First-principles data

Calculations on SnVF5 [Immm] (spins ferromagnetic) with GGA-PBEsol yield a heat of formation of -2.5 eV/atom.

Calculations on C4H4As8 [P2_1/c] with rVV10 yield a computed direct band gap of 0.576 eV.

With PET-MAD-S 1.6 (machine-learned potential), we obtain for Nb2MoPt [P4/mmm] (remark: without LO-TO splitting) a highest optical phonon frequency at Γ of 223 cm⁻¹.

Calculations on SrSe2 [Pnma] with GGA-PBEsol (remark: doubtful: the k-mesh, or the interpolation on it, may be too coarse) yield an average nearest-neighbor distance ⟨d_NN⟩ of 2.722 angstrom, a c of 5.130 angstrom and a mean first-shell distance ⟨R⟩ for the Se site of 2.573 angstrom.

Calculations on SnIn4Se7 [P-3m1] with v2-sregTM yield a computed bandgap of 0.0 eV.

With GW (G0W0@r²SCAN), we obtain for BaLi4Sb2 [R-3m] an energy at which optical absorption first reaches 10 per micrometre of 2.294 eV, a reflectance (589 nm) of 31.64 %, a n(589 nm) of 3.571, an extinction coefficient k at 589 nm of 0.059, a n(193 nm) of 1.077 and an extinction coefficient k at 193 nm of 2.111.

With DFT-LDA, we obtain for MnAu2Sn [Fm-3m] (+1.5% uniaxial strain along [111]) an atomic orbital magnetic moment (most magnetic element) of 0.003 Bohr magnetons, a strain energy of 0.805 meV per atom and a longitudinal stress in uniaxial tension (+) or compression (−) of 1.041 GPa.

Calculations on hexagonal ZnS (+3% biaxial strain in the (11-20) plane) with AM05 (remark: without LO-TO splitting) yield a highest optical phonon frequency at Γ of 309 cm⁻¹. In the lab, unstrained ZnS (F-43m) shows a highest zone-centre phonon of 278 cm⁻¹ (at 16 K, by Raman scattering).

Calculations on ErOs2 [Fd-3m] with r²SCAN yield a heat of formation of -0.5 eV/atom.

With HSE, we obtain for L12 Fe3Ga (spins parallel) an electronic density of states near the Fermi level (within about 0.2 eV) of 0.374 states/eV per atom, a spin polarization near the Fermi level of -20.37 % and a highest spin magnetic moment among all atomic sites of 2.838 Bohr magnetons. Experimentally, Fe3Ga (Fm-3m) has an ordered moment of 1.7 μB (for Fe).

With r²SCAN, we obtain for CrPt9Cu2 [P4/mmm] (remark: doubtful) a heat of formation of -0.2 eV/atom.

Calculations on W2MoVTe8 [P3m1] (-1.5% biaxial strain in the (0001) plane) with r²SCAN+rVV10 yield a volume of 25 Å3/atom.